Computed values

Compound, Space group, Functional, Result, experiment
chalcopyrite MnGeP2, -, r²SCAN+rVV10, length of lattice vector a 5.560 Å; lattice parameter c 10.536 Å, -
rocksalt LaN, Fm-3m, HSE06+D3, length of lattice vector a 5.229 Å, a = 5.293 Å (rocksalt (NaCl))